{"compound": "TiPt2Al3", "space_group": "P-3m1", "method": "GGA-PBEsol", "calculated band gap E_g [eV]": 0.00}
{"compound": "cubic iron(III) fluoride", "space_group": "Pm-3m, #221", "system": "+1.6% (001) biaxial strain", "method": "r2SCAN meta-GGA", "calculated band gap E_g [eV]": 1.10}
{"compound": "Al3BN4", "space_group": "P-43m, #215", "system": "+2.4% (001) biaxial strain", "method": "HSE06@PBE", "calculated band gap E_g [eV]": 4.36}
{"compound": "chalcopyrite silver gallium sulfide", "space_group": "I-42d, #122", "system": "+2% (001) biaxial strain", "observed": "unstrained AgGaS2 (chalcopyrite, I-42d): band gap 2.6 eV (direct, approximate)", "method": "GGA-PBE", "remark": "doubtful", "calculated band gap E_g [eV]": 0.84}
{"compound": "MnHg2Pb2", "space_group": "Fmmm, #69", "method": "GGA-PBE", "calculated band gap E_g [eV]": 0.00}
{"compound": "BiSbTe3", "system": "free-standing 2D crystal", "method": "HSE06@PBE", "calculated band gap E_g [eV]": 1.25}
{"compound": "anatase TiO2", "space_group": "I41/amd", "system": "+2.4% biaxial strain in the (001) plane", "observed": "unstrained TiO2 (anatase, I41/amd): band gap 3.3 eV (powder, UV-vis diffuse reflectance)", "method": "PBE0", "calculated band gap E_g [eV]": 4.12}
{"compound": "PbSi3C2Ge2", "space_group": "Cmm2, #35", "system": "[001] axis strained by -3%, remaining dimensions unchanged", "method": "GFN1-xTB (tight binding)", "calculated band gap E_g [eV]": 0.00}
{"compound": "spinel cobalt orthotitanate", "space_group": "Fd-3m, #227", "method": "HSE06 hybrid DFT", "calculated band gap E_g [eV]": 0.00}
{"compound": "ordered W0.5Mo0.5Si2", "space_group": "P4/mmm, #123", "method": "r2SCAN meta-GGA", "calculated band gap E_g [eV]": 0.00}
{"compound": "SnSi2O6", "space_group": "C2, #5", "system": "-2.4% (001) biaxial strain", "method": "vdW-DF-cx", "calculated band gap E_g [eV]": 3.03}
{"compound": "GeTiO4", "space_group": "Pmmm, #47", "system": "in the unit cell of GeSiO4", "method": "HSE06 hybrid DFT", "calculated band gap E_g [eV]": 3.56}